Calculated properties

PBE+D2 predicts that InB$_5$N$_6$ (space group Cm, No. 8) has a theoretical largest eigenvalue gap in the neighborhood of the Fermi level of 2.396 eV and a theoretical energy gap between occupied and unoccupied states of 2.396 eV.
DFT (r2SCAN) predicts that O substituting for N (site 3 of 3) in Ga2Al2N3P (space group Pm) (1 in 12) (remark: doubtful) has a theoretical largest eigenvalue gap in the neighborhood of the Fermi level of 0.630 eV.
When undoped Bi2Se3 (tetradymite, R-3m) is measured, the band gap is 0.27 eV (298 K). HSE06+D4 gives P at the Se position (3-fold site) in rhombohedral Bi$_2$Se$_3$ (space group R$\bar{3}$m, No. 166) (P doping level: 4.76%) (remark: doubtful: the moment doesn't fit the electron count, so bands are partly filled on this k-mesh) a theoretical largest eigenvalue gap in the neighborhood of the Fermi level of 0.373 eV, a theoretical energy gap between occupied and unoccupied states of 0.000 eV, a total magnetization of the cell of 0.750 Bohr magnetons and a max. atomic spin moment m$_s$ of 0.173 Bohr magnetons.
Measurements on Si3N4 (P31c) find an optical gap of 5.6 eV (powder, diffuse reflectance edge). PBE+rVV10L gives α-Si$_3$N$_4$ (space group P31c, No. 159) a theoretical largest eigenvalue gap in the neighborhood of the Fermi level of 4.603 eV and a theoretical energy gap between occupied and unoccupied states of 4.603 eV.
hybrid DFT (HSE06) gives Sb at the Se position (site 2 of 2) in ordered SrSe$_{0.5}$S$_{0.5}$ (space group P4/nmm, No. 129) (Sb doping level: 25%) (remark: doubtful: the moment doesn't fit the electron count, so bands are partly filled on this k-mesh) a theoretical largest eigenvalue gap in the neighborhood of the Fermi level of 0.904 eV, a theoretical energy gap between occupied and unoccupied states of 0.000 eV, a total magnetization of the cell of 0.555 Bohr magnetons and a max. atomic spin moment m$_s$ of 0.221 Bohr magnetons.
In experiments on undoped HgTe (F-43m), the band gap is 0 eV (a semimetal, at an unstated temperature). PBE+D3 gives a neutral missing Te atom in HgTe (space group P3$_2$21, No. 154) (+2.25% biaxial strain in the (0001) plane, 24-atom supercell) a theoretical largest eigenvalue gap in the neighborhood of the Fermi level of 0.877 eV and a theoretical energy gap between occupied and unoccupied states of 0.877 eV.
In experiments on Al0.5In0.5P (alloy, F-43m), the smallest direct gap is 2.61 eV (film, 6e+17 carriers per cm³, p-type cladding layer in laser structure, photoreflectance). HSEsol gives InAlP2 (space group P3m1) a theoretical largest eigenvalue gap in the neighborhood of the Fermi level of 2.218 eV and a theoretical energy gap between occupied and unoccupied states of 2.218 eV.
DFT (PBEsol) predicts that a neutral As-on-P antisite defect (site 2 of 3) in Ga$_6$P$_5$As (space group Pmm2, No. 25) (24-atom simulation cell) has a theoretical largest eigenvalue gap in the neighborhood of the Fermi level of 1.217 eV and a theoretical energy gap between occupied and unoccupied states of 1.217 eV.